Computed values

According to DFT (r2SCAN), CsCl-type RhGa has a formation enthalpy of -0.7 eV per atom. In experiments on it, the formation enthalpy is -146.4 kJ/mol (powder, high-temperature direct synthesis calorimetry).
According to vdW-DF-cx, rutile FeF2 in P42/mnm has a formation enthalpy of -1.9 eV per atom. Measurements on it find a formation enthalpy of -703 kJ/mol (298 K).
According to HSE06+D3, EuVO4 in I41/amd has a formation enthalpy of -2.9 eV per atom.
At the hybrid DFT (HSE06) level, CeNi$_2$Al$_3$ in P6/mmm shows a formation enthalpy of -0.7 eV per atom.
According to DFT (r2SCAN), Nb5Ga3 in I4/mcm has a formation enthalpy of -0.4 eV per atom. When Nb5Ga3 (I4/mcm) is measured, the formation enthalpy is -212 kJ/mol (powder, high-temperature direct synthesis calorimetry).
At the BEEF-vdW level, BaPd(IO3)4 in P1 shows a formation enthalpy of -0.7 eV per atom.
At the DFT (r2SCAN) level, Co3CeB2 in P6/mmm shows a formation enthalpy of -0.4 eV per atom.
At the AM05 level, CaZn$_2$P$_2$ in P$\bar{3}$m1 shows a formation enthalpy of -0.7 eV per atom.